DFT results

Compound & Symmetry & Case & Functional & Remark & Result & measured \\
\hline
Sn2GeSiO8 & C2/m & neutral missing O atom (next to 1 Ge, 1 Si and 1 Sn), vs. pure elements, 36 atoms/cell & DFT-PBE & - & energy of formation 3.57 eV & - \\
CdHg3Te4 & P-43m & - & Stillinger-Weber (force field) & - & Hill shear modulus 15.72 GPa; VRH-averaged elastic modulus E 41.96 GPa; mixing energy relative to CdTe and HgTe in the F-43m structure 0.013 meV per atom; ν_VRH 0.335; polycrystalline P-wave velocity 2.901 km s⁻¹; transverse sound velocity vt of the polycrystalline aggregate 1.445 km s⁻¹ & - \\
HfGeO4 & Cmmm & neutral missing Ge atom, vs. pure elements, 48 atoms/cell & DFT-PBE & - & energy of formation 10.22 eV & - \\
ZrTi3Si4 & Pm & Ag incorporated on the Ti sublattice (site 2 of 3), 1 out of 12 & DFT-PBE & - & DOS within ~0.4 eV of EF 0.467 states/eV per atom & - \\
(11-20) Sn3Ge surface & P3m1 & d_slab = 6.8 Å, hydrogen termination & DFT (r2SCAN) & - & valence band maximum below the vacuum level 5.11 eV & - \\
ZnS & I-4m2 & neutral missing Zn atom, in-plane strain: -1.5% biaxial, plane: (001), cell size: 32 atoms, μ_Zn at the Zn-rich limit & DFT-PBE & - & energy of formation 4.02 eV & - \\
(010) InGa3As3Sb surface & Cm & t_film = 10.4 Å & MACE-MPA-0 (machine-learned potential) & - & surface formation energy 0.46 J/m2 & - \\
Al3GaAs2Sb2 & Pmm2 & - & DFT-PBEsol & - & hole effective mass (harmonic mean over directions) 0.142 mₑ; Hill shear modulus 33.81 GPa; VRH-averaged elastic modulus E 85.66 GPa; Γ-point frequency of the computational cell's topmost phonon branch 348.9 cm⁻¹; ν_VRH 0.267; Vickers hardness HV from an empirical formula 5.106 GPa & - \\
Ti2Ta2NbVSi12 & C2 & - & DFT-PBE & - & DOS within ~0.4 eV of EF 0.294 states/eV per atom & - \\
LiRh & P-6m2 & - & DFT-PBEsol & - & cell length a 2.625 angstrom; c 4.326 angstrom & a = 2.649, c = 4.359 Å (LiRh type) \\
MoSeTe & P63mc & sheet, 1 layer & optB86b-vdW & doubtful & valence band maximum below the vacuum level 5.66 eV & - \\
(001) anatase-type ZrO2 surface & I41/amd & t_film = 5.4 Å & HSE06@PBE & - & calculated direct band gap 5.639 eV & bulk ZrO2 (monoclinic, P21/c): smallest direct gap 5.3 eV (electron energy loss spectroscopy) \\
MgO & R-3m & neutral Li interstitial defect, -2.4% biaxial strain in the (111) plane, 32-atom supercell & PBE+D3 & doubtful & M_tot per cell 0.000 μB; highest spin magnetic moment among all atomic sites 0.000 μB & - \\
Se3S5 & I4/mmm & - & DFT-PBEsol & - & DOS within ~0.4 eV of EF 0.523 states/eV per atom & - \\
KNiS2 & C2/c & - & AM05 & - & DOS within ~0.2 eV of EF 0.663 states/eV per atom & - \\
Sn3GeO8 & Immm & Sb substituting for Sn (site 2 of 2), 1 in 6 & r2SCAN+D3(BJ) & - & calculated maximum gap around the Fermi energy 1.219 eV; calculated gap between the highest occupied and lowest unoccupied levels 0.000 eV & - \\
(100) GeSc2Te4 surface & I-4m2 & t_film = 8.9 Å & HSE03 & - & valence band maximum below the vacuum level 4.96 eV & - \\
RbLaS2 & R-3m & neutral S vacancy, 28-atom cell, from the pure elements & DFT-PBEsol & - & energy of formation 4.78 eV & - \\
(10-10) Mg3Zn2CdTe6 surface & P31m & t_film = 20.1 Å & DFT (r2SCAN) & - & valence band maximum below the vacuum level 5.77 eV & - \\
WVS4 & P-6m2 & neutral missing W atom, 24-atom supercell & PBE+D3(BJ) & - & DOS within ~0.4 eV of EF 0.590 states/eV per atom; spin polarization around the Fermi energy -6.22 %; M_tot per cell 2.889 μB; highest spin magnetic moment among all atomic sites 0.662 μB & - \\
hcp Hf & P63/mmc & - & DFT (r2SCAN) & - & DOS within ~0.4 eV of EF 0.782 states/eV per atom & - \\
β-Ge3N4 & P63/m & neutral Ge vacancy, 28-atom cell, N-rich & DFT-PBEsol & - & energy of formation 8.97 eV & - \\
(100) MgTa2O6 surface & P42/mnm & t_film = 9.5 Å & DFT-PBEsol & - & valence band maximum below the vacuum level 8.12 eV & - \\
BaSr & Cmmm & (010) surface, 16.8 Å film & revPBE+D3(BJ) & - & calculated E_gap 0.00 eV & - \\